Formula, Space group, Functional, Theoretical minimum direct band gap [eV], experimental value
Co(SCN)₂, No. 12, HSE, 3.13, "band gap 3.2 eV (powder, diffuse reflectance)"